TiAu (P4/mmm) / N12 / ρ0λ within the basal plane 4.993 10⁻¹⁶ Ω m² / c-axis resistivity–mean free path product 7.630 10⁻¹⁶ Ω m²
AgAu4Sn3 (No. 25), +1% uniaxial deformation along [001] / r2SCAN (remark: without LO-TO splitting) / ω_max(Γ) 169 cm⁻¹
Li3Ag2AuAt6 (P31m) / r2SCAN-L / mh* (harmonic average over directions) 0.428 m0
AgK3O2 (No. 72) / r2SCAN / average volume per atom 20.4 Å³ per atom; vs lab value: AgK3O2 (P212121): volume = 21.24 Å³/atom (diffraction)
Cu2ZnSnS4 (I-4), +2.4% biaxial strain in the (001) plane, other dimensions held / BEEF-vdW / total energy per atom referenced to zero strain 9.267 meV atom⁻¹ / ⟨σ∥⟩ (tension positive) 2.930 GPa
Ta2VW3 (No. 123) / PET-MAD-S 1.6 (machine-learned potential) / stiffness matrix element C44 69.02 GPa / νH 0.349 / vL (polycrystal) 4.185 km s⁻¹ / transverse sound velocity vt of the polycrystalline aggregate 2.018 km s⁻¹ / elastic-constant Debye temperature TD 267.3 K
Cd5S3Se2 (No. 71) / HSE06 (remark: doubtful) / calculated band gap 0.66 eV
BrHIK (No. 1) / PBEsol / theoretical density 2.754 g/cm3 / mean nearest-neighbour distance 2.152 Å / average Br nearest-neighbor distance 1.550 Å
Pd3Si (No. 221), at the lattice parameters of Ni3Si / PBEsol / DOS within ~0.2 eV of EF 0.252 states/eV per atom / avg. Fermi velocity vF 3.450 10⁵ m/s
NbRe2V (No. 225) / PBEsol / calculated band gap 0.00 eV
GdTaO4 (P2/c), -2% biaxial strain in the (001) plane / HSE06 / largest local magnetic moment (spin contribution) 6.940 μB / total energy per atom referenced to zero strain 8.975 meV atom⁻¹ / ⟨σ∥⟩ (tension positive) -5.864 GPa
MgNi2O3 (No. 12) / PET-OMat-S (machine-learned potential) / compression modulus 168 GPa
Ag3Hf2TiZr6 (No. 65) / PET-MAD-S 1.6 (machine-learned potential) / compression modulus 91 GPa
TiMoZn4 (P4/mmm) / WC / DOS within ~0.2 eV of EF 0.461 states/eV per atom
Mg3O5Sr2 (No. 71) / HSE06 / average volume per atom 12.9 Å³ per atom
AsBi2Ca4SbZn2 (No. 8) / PBEsol (remark: without LO-TO splitting) / ω_max(Γ) 247 cm⁻¹
Cr2MoSi (No. 40) / HSE12s+SOC / calculated band gap 0.00 eV
AsGa4PSb2 (No. 38) / PBEsol / compression modulus 61 GPa
Ag2As2GeSn (No. 1), at the lattice parameters of Au2SnGeAs2 / r2SCAN / DOS within ~0.2 eV of EF 0.132 states/eV per atom
WTi4 (C2/m) / PET-OMAD-S (machine-learned potential) (remark: without LO-TO splitting) / ω_max(Γ) 230 cm⁻¹
Na2SrSnS4 (I-42m) / HSE06 / calculated lowest direct band-gap energy E_dir 3.551 eV; vs lab value: Na2SrSnS4 (R3c): band gap = 3.12 eV (powder, optical absorption edge)
Al2Co2Ti (No. 139), pressure: 6 GPa / LDA / magnetic moment per atom 0.50 μB per atom
Ag2ScY3 (No. 123), at the lattice parameters of LaY3Ag2 / r2SCAN / intrinsic resistivity at 300 K 60.0 uOhm cm
InPt2W (No. 123) / r2SCAN / average volume per atom 16.5 Å³ per atom
AuGaNi2 (No. 123), (001)-plane biaxial strain: +1.2% / r2SCAN / DOS within ~0.2 eV of EF 0.429 states/eV per atom / avg. Fermi velocity vF 2.367 10⁵ m/s / total energy per atom referenced to zero strain 1.879 meV atom⁻¹ / ⟨σ∥⟩ (tension positive) 2.020 GPa
Ta2Zr2MoP5 (P-6m2) / AM05 / average volume per atom 16.1 Å³ per atom
AcAg2BS2Se2 (No. 5) / AM05 (remark: doubtful: it includes the strain energy of another functional's geometry) / E_f -0.76 eV per atom
C2FeN2S2 (No. 12), +0.75% uniaxial deformation along [100] / r2SCAN+rVV10 (remark: not the ground state) / softest optical mode frequency at q = 0 (negative if unstable) 125.5 cm⁻¹
Bi2O7Sr2 (No. 74), -2.4% uniaxial deformation along [001] / CHGNet 0.3.0 (machine-learned potential) / average volume per atom 15.6 Å³ per atom
Ag2LaSn2Sr (No. 164) / HISS+SOC / DOS within ~0.2 eV of EF 0.415 states/eV per atom
GeSi2 (No. 164) / B3PW91 / calculated band gap 1.59 eV
LaGa2Sb (P4/mmm) / MACE-MPA-0 (machine-learned potential) / compression modulus 55 GPa